CuCoNi2Al4 intermetallic (Pmmm) by PET-OMat-S (machine-learned potential) -> bulk modulus 150 GPa
indium gallium arsenide (In2Ga3As5) (C2) by SevenNet-l3i5 (machine-learned potential) -> bulk modulus 53 GPa
Mn2SeTe (P3m1) by DFT (LDA) (remark: not the ground state; doubtful) -> density of states within about 0.2 eV of the Fermi level 0.486 states/eV per atom, spin polarisation near the Fermi level -47.33 %
cobalt platinum tin antimonide (Co2Pt2SnSb) (R3m) by PET-OMat-S (machine-learned potential) (remark: without LO-TO splitting) -> highest zone-center phonon frequency 181 cm⁻¹
magnesium titanium oxide (MgTiO3) (P4mm) by GW (G0W0 from PBE) -> calculated band gap 4.58 eV [experiment: MgTiO3 (geikielite, R-3): band gap 3.7 eV]
W2Mo2Se7Te (P3m1), +1% (0001) biaxial strain by SevenNet-0+D3(BJ) (machine-learned potential) -> volume 21.0 Å³ per atom
HfZr2NbS8 (Pmm2) by AM05 -> calculated band gap 0.00 eV
aluminum tantalum niobium oxide (Al2TaNbO8) (Pnc2) by DFT-PBEsol -> hole mass (harmonic mean over directions) 1.448 m_e
Ag4AsI (I4/mmm) by DFT (LDA) -> lowest optical phonon at the zone centre (negative if imaginary) -45.90 cm⁻¹
Al4PAs3 (Pmm2) by DFT-PBEsol -> mean electron effective mass 0.30 electron masses
2H-WSe2, -1% (0001) biaxial strain by DFT (LDA) -> hole mass (harmonic mean over directions) 0.917 m_e, energy relative to the unstrained cell 3.055 meV/atom, mean in-plane stress, positive in tension -2.548 GPa [experiment: WSe2 (1H monolayer, P63/mmc): hole mass 0.4 m_e (monolayer, doped, scanning SET compressibility)]
Li4Mg2PbSn intermetallic (R-3m), -1.5% uniaxial deformation along [0001] by DFT-PBE -> lattice constant a 4.774 Å, lattice constant c 23.04 Å, density 4.408 g/cm³, mean distance to the nearest neighbour 2.857 Å, shortest distance from Li to its first shell of neighbours 2.846 Å, longest distance from Li to its first shell of neighbours 2.925 Å
Cd5HgSTe5 (Cm) by Stillinger-Weber (force field) -> shear modulus (Hill average) 20.97 GPa, Young's modulus (Hill average) 54.47 GPa, Poisson's ratio (Hill average) 0.299, longitudinal speed of sound in a polycrystal 3.449 km/s, transverse speed of sound in a polycrystal 1.847 km/s, elastic Debye temperature 192.9 K
Ag2CuSn (Pmm2) by DFT-PBEsol -> volume 16.8 Å³ per atom
Y2Mn2N3Cl3 (P-6m2) by DFT (r2SCAN) (remark: doubtful) -> spin polarisation near the Fermi level 1.46 %
hafnium tin oxide (HfSnO4) (Cmmm), pressure: 8 GPa by DFT (r2SCAN) -> volume 11.9 Å³ per atom